DFT results

Calculations on half-Heusler zirconium nickel stannide (F4̄3m) (on the r2SCAN structure) with B3LYP yield a theoretical minimum direct band gap of 1.64 eV. In the lab, it shows a smallest direct gap of 1.0 eV (half-Heusler, single crystal, optical reflectivity with Kramers-Kronig analysis).
With HSE06, corrected for spin-orbit coupling, we obtain for RbSn₂Br₅ (I4/mcm) a theoretical minimum direct band gap of 3.22 eV. In the lab, it shows an optical gap of 3.2 eV (powder, optical spectroscopy).